| formula | symmetry | system | theory | remark | result | expt. |
|---|---|---|---|---|---|---|
| AuCl | - | 2D sheet, in-plane strain: -0.5%, biaxial | GGA-PBE | doubtful | average distance from each atom to its closest neighbor 2.367 angstrom; thickness between the outermost atoms 3.617 angstrom; shortest Cl nearest-neighbour distance 2.367 angstrom; distance from Cl to its farthest first-shell neighbor 2.367 angstrom | - |
| HgTe | F-43m | shear strain of +4.5% between the [110] and [001] directions | MACE-MPA-0 (machine-learned potential) | - | strain energy 4.951 meV/atom; τ_shear 0.960 GPa | - |
| CoNiO4 | Amm2 | - | LDA | - | electronic density of states near the Fermi level (within about 0.2 eV) 0.610 states/eV per atom | - |
| MgZn2O3 | Imm2 | - | LDA | - | volume per atom 11.5 Å³/atom | - |
| InAl2As2Sb | Imm2 | uniaxial strain ε = +1.6% along [010] | GGA-PBEsol | - | cell parameter a 4.200 angstrom; b 12.88 angstrom; lattice constant c 5.889 angstrom; ρ 4.591 g cm⁻³; average distance from each atom to its closest neighbor 2.534 angstrom; shortest As nearest-neighbour distance 2.472 angstrom | - |
| LaCeCu2Sn2 | P-6m2 | - | RPBE | doubtful: it includes the strain energy of another functional's geometry | formation energy per atom -0.50 eV per atom | - |
| WFe2Al | Fm-3m | - | GGA-PBEsol | not the ground state | volume per atom 12.2 Å³/atom | - |
| ZrPt2Se6 | P-3m1 | under biaxial strain of -1.2% in the (0001) plane | rev-vdW-DF2 | - | theoretical bandgap 0.00 eV | - |
| HfTi4C2N3 | Imm2 | under biaxial strain of +2% in the (001) plane | PET-OMat-S (machine-learned potential) | - | strain energy 14.03 meV/atom; mean biaxial stress (tension positive) 10.51 GPa | - |
| NiV2O6 | - | 2D sheet, in-plane strain: +1.5%, biaxial | SevenNet-l3i5 (machine-learned potential) | - | strain energy 1.798 meV/atom; average in-plane stress (tensile positive) 1.110 N/m | - |
| Ti4CN3 | Pmmm | - | GGA-PBEsol | - | cell parameter a 2.987 angstrom; b 4.223 angstrom; lattice constant c 11.96 angstrom; ρ 5.404 g cm⁻³; average distance from each atom to its closest neighbor 2.104 angstrom; shortest C nearest-neighbour distance 2.097 angstrom | - |
| cubic perovskite KZnF3 | Pm-3m | -1.6% uniaxial strain along [001] | r²SCAN | - | strain energy 1.275 meV/atom; uniaxial tensile stress (negative in compression) -1.974 GPa | - |
| Mg2Pd | P6222 | - | r²SCAN | - | electronic density of states near the Fermi level (within about 0.4 eV) 0.344 states/eV per atom | - |
| LaNbO4 | I41/a | +0.75% biaxial strain in the (001) plane | GGA-PBE | - | strain energy 1.003 meV/atom; mean biaxial stress (tension positive) 1.638 GPa | - |
| Zn4InScO7 | P63/mmc | under biaxial strain of +1% in the (0001) plane | r²SCAN | - | electron effective mass 0.24 m0 | - |
| Co3Cu3Sb2 | P4mm | - | PET-OMat-S (machine-learned potential) | - | formation energy per atom 0.12 eV per atom | - |
| SnSb2Te4 | I-4m2 | uniaxial strain ε = -1% along [001] | GGA-PBEsol | - | volume per atom 32.3 Å³/atom | unstrained SnSb2Te4 (R-3m): volume 31.94 Å³/atom (diffraction) |
| MnTe | P63/mmc | - | GGA-PBEsol | not the ground state; doubtful | volume per atom 20.1 Å³/atom | MnTe (Fm-3m): volume 26.73 Å³/atom (diffraction) |
| Ga2AlAs3 | P3m1 | under biaxial strain of -1.5% in the (0001) plane | GGA-PBEsol | - | strain along the (0001) plane normal 0.742 % | - |
| Pb3GeS4 | P4/mmm | - | r²SCAN | - | ρ 6.786 g cm⁻³; average distance from each atom to its closest neighbor 2.829 angstrom; cell parameter a 4.142 angstrom; lattice constant c 11.73 angstrom; S-site bond length averaged over the 6 nearest neighbours 2.931 angstrom | - |
| wurtzite SiGe | P63mc | - | LDA | - | lowest q = 0 optical phonon frequency ν_opt (minus sign if imaginary) 71.81 cm^-1 | - |
| LuTaO4 | I-4m2 | - | LDA | - | θD from elastic constants 332.3 K | - |
| CdZnSSe | P-6m2 | - | PBE+rVV10L | - | theoretical bandgap 1.12 eV | Cd0.5Zn0.5S0.5Se0.5 (wurtzite, P63mc): band gap 2.43 eV (film, 300 K, optical transmission) |
| Au | Fm-3m | - | optB86b-vdW | - | electronic density of states near the Fermi level (within about 0.2 eV) 0.289 states/eV per atom; Fermi-surface average of vF 13.31 10⁵ m/s; Voigt–Reuss–Hill shear modulus 21.39 GPa; E_VRH 61.42 GPa; single-crystal elastic constant C11 174.8 GPa; single-crystal elastic constant C12 151.4 GPa | shear modulus 27 GPa (approximate value), Young's modulus 80 GPa (fcc, 293 K), C11 186 GPa (single crystal, 298 K, adiabatic), C12 157 GPa (fcc, single crystal, 298 K) |